1. scheelite-type scandium vanadate (I41/a), +0.75% biaxial strain in the (001) plane: hybrid DFT (HSE06) calculated band gap 4.09 eV; vs lab value: unstrained ScVO4 (I41/amd): optical gap = 3.49 eV (77 K, lowest band of the luminescence excitation spectrum)
2. GeInSbSe (P3m1): r²SCAN+D3(BJ) (remark: without LO-TO splitting) highest zone-center phonon 263 cm⁻¹
3. rhombohedral Ba2Co2Zn (R-3m): DFT (r2SCAN) calculated band gap 0.00 eV
4. NaAlAsH (P63mc): rSCAN electron effective mass 0.34 electron masses